First-principles data

trigonal In2Al2N3Sb (space group P3m1) by r²SCAN+D3(BJ) → atomic volume 16.4 Å^3/atom
δ2-MoN by GGA-PBEsol → atomic volume 9.8 Å^3/atom; vs experiment: MoN (P63mc): volume 10.01 Å³/atom (diffraction)
trigonal PtMoSe4 (space group P3m1) by rev-vdW-DF2 → atomic volume 21.4 Å^3/atom
MgPb3 (space group P-6m2) by GGA-PBE → atomic volume 29.7 Å^3/atom
huntite-type LaFe3B4O12 by GGA-PBEsol (remark: not the ground state) → atomic volume 10.2 Å^3/atom; vs experiment: volume 10.09 Å³/atom (diffraction)
monoclinic PtHgSe2 (space group C2/m) by PET-MAD-S 1.6 (machine-learned potential) (remark: doubtful: it relaxed to a cell whose proportions differ from the given one's by over 8%) → atomic volume 24.0 Å^3/atom
Ag2Cd (space group I4/mmm), +1.5% biaxial strain in the (001) plane by PET-OMAD-S (machine-learned potential) → atomic volume 17.7 Å^3/atom
trigonal InGaAlSb3 (space group P3m1) by PET-OMat-S (machine-learned potential) → atomic volume 32.2 Å^3/atom
α-ZrSi (space group Pnma), (001)-plane biaxial strain: -1.6% by GGA-PBEsol → atomic volume 16.9 Å^3/atom; vs experiment: unstrained ZrSi (Pnma): volume 17.41 Å³/atom (diffraction)
orthorhombic WVSi2 (space group Pmm2) by PET-OMAD-S (machine-learned potential) → atomic volume 13.7 Å^3/atom
hexagonal WRuN2 (space group P63/mmc) by PET-OMat-S (machine-learned potential) → atomic volume 10.2 Å^3/atom
tetragonal BiOCl, uniaxial [001] strain of -2% by PBE+D3(BJ) → atomic volume 18.4 Å^3/atom; vs experiment: unstrained BiOCl (P4/nmm): volume 18.52 Å³/atom (diffraction)
Nb2CN (space group R-3m), +1% biaxial strain in the (10-10) plane by SevenNet-0 (machine-learned potential) → atomic volume 11.4 Å^3/atom
Heusler MnCu2In by MACE-MPA-0 (machine-learned potential) → atomic volume 15.1 Å^3/atom; vs experiment: volume 14.80 Å³/atom (diffraction)
tetragonal Cu2CdSnTe4 (space group I-42m) by r²SCAN → atomic volume 30.1 Å^3/atom
hexagonal SnO2 (space group P6222) by RPBE → atomic volume 23.7 Å^3/atom; vs experiment: SnO2 (P42/mnm): volume 11.92 Å³/atom (diffraction)
rhombohedral ordered Cd0.5Zn0.5Te (space group R3m), (0001)-plane biaxial strain: -1.5% by GGA-PBEsol → atomic volume 31.0 Å^3/atom
beta-Y2Si2O7 (space group C2/m) by MACE-MPA-0 (machine-learned potential) → atomic volume 13.5 Å^3/atom; vs experiment: volume 12.91 Å³/atom (100 K, diffraction)
cubic AuSb2 (space group Fm-3m) by revPBE+D3(BJ) → atomic volume 25.5 Å^3/atom; vs experiment: volume 24.57 Å³/atom (diffraction)
monoclinic FePtPdNi (space group P2/m), uniaxial [100] strain of +4.5% by EAM (force field) → atomic volume 13.0 Å^3/atom
Ag2Co7Sn3 (space group P3m1) by MACE-MPA-0 (machine-learned potential) → atomic volume 14.6 Å^3/atom
trigonal ordered CdS0.5Te0.5 (space group P3m1), (0001)-plane biaxial strain: +2% by DFT-LDA → atomic volume 29.4 Å^3/atom
orthorhombic ordered Zr0.25Hf0.75O2 (space group Cmmm) by GGA-PBE → atomic volume 12.9 Å^3/atom
alpha-Si3N4 (space group P31c), (0001)-plane biaxial strain: +0.5% by GFN1-xTB (tight binding) → atomic volume 11.5 Å^3/atom; vs experiment: unstrained Si3N4 (P31c): volume 10.49 Å³/atom (diffraction)